| Compound | Symmetry | System | Functional | Remark | Result | measured |
|---|---|---|---|---|---|---|
| BaCu$_2$SnS$_3$Se | P1 | - | r²SCAN | - | E$_{form}$ -0.93 eV per atom | - |
| SiC | P3m1 | -3% uniaxial strain along [11-20] | GGA-PBEsol | - | strain energy per atom 14.28 meV per atom; uniaxial stress (+ tensile, − compressive) -15.05 GPa | - |
| Ti$_3$TaAl$_2$N$_2$ | P3m1 | - | PET-MAD-S 1.6 (machine-learned potential) | without LO-TO splitting | top zone-centre optical mode 596 cm⁻¹ | - |
| ZrTi5Sn2 | I4/mmm | - | HSE06 | - | volume per atom 18.6 Å³ per atom | - |
| CdGa2O4 | P-42m | - | r2SCAN0 | - | calculated energy band gap 4.16 eV | CdGa2O4 (Fd-3m): band gap 3.5 eV (powder, diffuse reflectance) |
| Zr₂SiPTe₂ | P4̄m2 | - | HSE06+D3(BJ) | - | calculated energy band gap 0.00 eV | - |
| Sc$_2$TeSe | P-6m2 | uniaxial strain ε = +3% along [0001] | r²SCAN | - | N(E) within ~0.2 eV of E$_F$ 0.707 states/eV per atom; mean carrier speed at the Fermi energy 3.028 10⁵ m/s; ħω_p (directional average) 2.905 eV; free-carrier plasma energy in the ab plane 2.795 eV; intraband plasma frequency ω$_p$ (E ∥ c) 3.113 eV; ρ × λ (directional average) 21.13 10⁻¹⁶ Ω m² | - |
| beta-cristobalite silicon dioxide | I-42d | uniaxial strain ε = +1% along [110] | r²SCAN | - | mean lateral strain ε$_{lat}$ 0.040 % | - |
| B$_2$PBi | R3m | keeping the B$_2$PSb lattice | r²SCAN | doubtful: the gap is so narrow that the bands may be crossed or inverted | calculated minimum direct band gap 1.015 eV | - |
| GeSiC | P3m1 | uniaxial strain ε = -1% along [0001] | r²SCAN | - | N(E) within ~0.2 eV of E$_F$ 0.170 states/eV per atom; strain energy per atom 1.389 meV per atom; uniaxial stress (+ tensile, − compressive) -2.823 GPa | - |
| Co₂TbB₂ | I4/mmm | - | MACE-MPA-0 (machine-learned potential) | not the ground state | E$_{form}$ -0.57 eV per atom | - |
| Ca2GeP2 | Cmc21 | - | mBEEF | - | E$_{form}$ -0.87 eV per atom | - |